Simulation summary

Calculations on a (001)-oriented surface of tetragonal SnCl2F2 (I4/mmm) with band alignment in G0W0 (on r2SCAN's bands) yield an ionisation energy by G0W0 of 10.54 eV and an electron affinity by G0W0 at the most stable face of 4.66 eV. Calculations on monoclinic Bi3CoWO9 (P2_1) with r2SCAN+U yield a formation energy of -1.6 eV/atom. With r2SCAN+rVV10, we obtain for tetragonal Ag2ZnSnS4 (I-4) a density of 4.85 g/cm³, an energy above competing phases of 8 meV/atom and a cohesive energy of 3.46 eV/atom. Measurements on it find a density of 4.822 g/cm³ (pirquitasite, calculated from X-ray cell, X-ray diffraction). With our DFT code (PBEsol), we obtain for GaN: GaN with 1 C and 1 O added, and 1 N removed, in charge state +2, structure 13cebb an energy from the start of 2.03 eV. Calculations on tetragonal U2N2BrCl (P4mm) with r²SCAN yield a volume of 19 Å³/atom. Calculations on tetragonal Zr2P3Te (P4mm) with r²SCAN yield a formation energy of -1.0 eV/atom. Calculations on a surface with H–Si(O)–O–Si–CN dimers at an applied strain of +0.5% with r2SCAN ΔSCF with a full core hole yield a N 1s shift of -0.95 eV and a Si 2p shift of the left atom of 1.49 eV. Calculations on orthorhombic RhGeAs (Pmn2_1) with r²SCAN yield a volume of 17 Å³/atom. Calculations on tetragonal Ba2Mg2Bi2O (I4/mmm) with r2SCAN+rVV10 yield a net magnetic moment of 0.0 μB/atom. With r2SCAN+rVV10, we obtain for trigonal Na2Eu2Ir (P-3m1) a formation energy of -0.1 eV/atom. With r²SCAN, we obtain for monoclinic CrVO5 (C2) a net magnetic moment of 0.0 μB/atom. Calculations on half-Heusler ScPtSb with HSE06 yield a theoretical least direct gap of 1.31 eV. Calculations on hexagonal YNi4Cu (P6/mmm) with r²SCAN (remark: the magnetic order is undecided) yield a net magnetic moment of 0.2 μB/atom. With PBE, we obtain for a (0001)-oriented surface of hexagonal Y5Si3H (P6_3/mcm) a surface energy of 1.1 J/m2. With r²SCAN, we obtain for orthorhombic BaThRu4B4 (F222) a theoretical band gap of 0.0 eV. With HSE06, we obtain for 2H β-GaSe a theoretical band gap of 1.9 eV. In the lab, it shows a band gap of 2.0 eV. With VASP (PBEsol, Makov-Payne), we obtain for three-coordinated vacancy in HfO2 (Δμ(O) = −3 eV) (remark: Fermi level 2 eV below the conduction edge) a formation energy of 1.81 eV. With r2SCAN+rVV10, we obtain for rhombohedral K4CaI6 (R-3c) a volume of 41 Å³/atom. With HSE06+D3, we obtain for orthorhombic CuZn2TeI3 (Pmm2) a theoretical least direct gap of 1.90 eV, a density of 5.48 g/cm³ and an energy above competing phases of 46 meV/atom. With r²SCAN, we obtain for a (001)-oriented surface of tetragonal BaSc2Ti3Ru4 (P4/nmm) a work function of 2.5 eV. Calculations on trigonal NaTa2N3 (P-3m1) with r²SCAN yield a volume of 11 Å³/atom. With r²SCAN, we obtain for a (001)-oriented surface of tetragonal Ca3Si4 (P-4m2) a work function of 1.9 eV. With r²SCAN, we obtain for rhombohedral LiMg2MnH6 (R-3) (NM calculation) a density of 2.62 g/cm³ and a cohesive energy of 2.49 eV/atom. With r²SCAN, we obtain for CdAl2Te4 (I-42m) a net magnetic moment of 0.0 μB/atom. With r²SCAN, we obtain for hexagonal ThIrSn (P-62m) a volume of 23 Å³/atom. Calculations on orthorhombic IrBe (Cmcm) with PBE yield a formation energy of -0.5 eV/atom. With VASP (PBEsol, Makov-Payne), we obtain for strained Al30Ga16B2N48:S with ε = −1% a (+/−) depth of -0.0774 eV and an optical ionisation energy of 0.713 eV. Calculations on cation-ordered wurtzite Zn3WN4 with HSE06 yield a theoretical least direct gap of 4.08 eV. Calculations on hexagonal HfTiN2 (P6_3/mmc) with r²SCAN yield a volume of 11 Å³/atom. Calculations on Si:B (2 B added, 3 Si removed, charge −1, geometry 048230) with our DFT code (PBEsol) yield an energy from the start of 0.33 eV. With r²SCAN, we obtain for rhombohedral NbVIn2C (R3m) a volume of 17 Å³/atom. Calculations on a wurtzite (2H) SiC layer 20 µm thick with a dopant density of 4 × 10^15 cm^-3 with VASP (mBJ) yield a breakdown voltage of 2050 V, a field at which electrons ionise 10⁴ times per cm of 2.09 MV/cm, an electrons' drift velocity at breakdown of 1.13 10⁷ cm/s and a holes' ionisation threshold of 4.67 eV.